DFT results

* cubic Li3 N1 (Pm-3m, cubic): r2SCAN average volume per atom 14.4 Å3/atom; vs observed: Li3 N1 (P6/mmm): volume = 11.36 Å³/atom (diffraction)
* orthorhombic Fe1 Mn2 Ni1 (Pmm2, orthorhombic), P = 2 GPa: r2SCAN calculated band gap Eg 0.00 eV
* tetragonal Hf2 Rh3 Y1 (P4/mmm, tetragonal): PBEsol elastic constant C33 206.6 GPa, elastic constant C44 43.20 GPa, direction-averaged ωp 4.868 eV, intraband plasma frequency ωp (E ∥ ab) 5.072 eV, ωp ∥ c 4.432 eV, directionally averaged resistivity–mean free path product 9.847 10⁻¹⁶ Ω m²
* tetragonal Ca1 Cu2 Ge1 Ti1 (I-4m2, tetragonal): PET-OMat-S (machine-learned potential) compression modulus 81 GPa
* rhombohedral Cu3 Pt1 Ta2 (R-3m, rhombohedral): r2SCAN+SOC D(E) averaged from about 0.2 eV below to about 0.2 eV above EF 0.878 states/eV per atom
* β-Sn (I4_1/amd, tetragonal), (100)-plane biaxial strain: +2.4%: PBEsol average volume per atom 27.1 Å3/atom; vs observed: unstrained Sn (I41/amd): volume = 27.06 Å³/atom (298 K, diffraction)
* cubic Co6 Nb1 Ta1 (Fm-3m, cubic): r2SCAN λ 0.174, electron mean free path (EMFP) at 300 K 13.44 nm
* monoclinic P2 Te4 Ti1 Zr3 (Pm, monoclinic): optB88-vdW (remark: doubtful: it includes the strain energy of another functional's geometry) ΔEf -1.09 eV per atom
* tetragonal Hg1 Mg1 Y1 Zn2 (I-4m2, tetragonal): HSE06 ΔEf -0.32 eV per atom
* In2AlNP2 (I-4m2), on the lattice of In2AlNAs2: r2SCAN average distance from each atom to its closest neighbor 2.352 Å, mean bond length between the P site and its 4 nearest neighbours 2.489 Å
* tetragonal Mo1 Ru2 W1 (P4/mmm, tetragonal): r2SCAN average volume per atom 14.6 Å3/atom
* hexagonal Cs1 Gd1 S2 (P6_3/mmc, hexagonal): HSE06 net magnetization 1.75 μ_B/atom
* CaYB2O6 (R-3): MACE-MPA-0 (machine-learned potential) lowest zone-center optical phonon frequency (negative if imaginary) 104.4 cm⁻¹
* rhombohedral Al1 B4 N3 P2 (R3m, rhombohedral): HSE06 calculated minimum direct energy gap 2.235 eV
* orthorhombic Be1 Mg1 O2 (Pmc2_1, orthorhombic): HSE06+BSE index of refraction n at a wavelength of 589 nm accounting for electron-hole attraction 1.783
* tetragonal Al4 W1 (I4/m, tetragonal): SOGGA average volume per atom 15.0 Å3/atom